Calculated properties

crystal	space group	system	lab value	theory	remark	result
Ni7AuIn4	P2/m, No. 10	under +3% shear between [100] and [010]	-	DFT-LDA	-	density of electronic states g(E) within roughly 0.4 eV on either side of the Fermi level 0.704 states/eV per atom
galena (PbS)	Fm-3m	-	band gap 0.41 eV (powder, diffuse reflectance)	HSE06@PBE	-	calculated bandgap 0.8 eV
NaCl-type sodium bromide	-	+2.4% biaxial strain in (001), no Poisson relaxation	NaBr (Fm-3m): highest zone-centre phonon 135 cm⁻¹ (film, far-infrared transmission)	DFT (PBE)	without LO-TO splitting	top zone-centre optical mode 129 1/cm
BeZn3S4	P3m1, No. 156	under biaxial strain of -1% in the (11-20) plane	-	r2SCAN meta-GGA	-	atomic volume 18 Å³ per atom
Zr2AgCuSi4	P-4m2, No. 115	uniaxial strain ε = -1% along [110]	-	DFT (PBEsol)	-	average transverse strain 0.247 %
rutile germanium oxide	-	at a pressure of 9 GPa	-	r2SCAN meta-GGA	-	me* 0.27 m_e
Li3TaNb2O9	Cm, No. 8	-	-	HSE06@PBE	-	calculated bandgap 4.6 eV
AgSbS2	R-3m	-	AgSbS2 (C2/c): volume 23.17 Å³/atom (diffraction)	PBE+D3(BJ)	-	atomic volume 21 Å³ per atom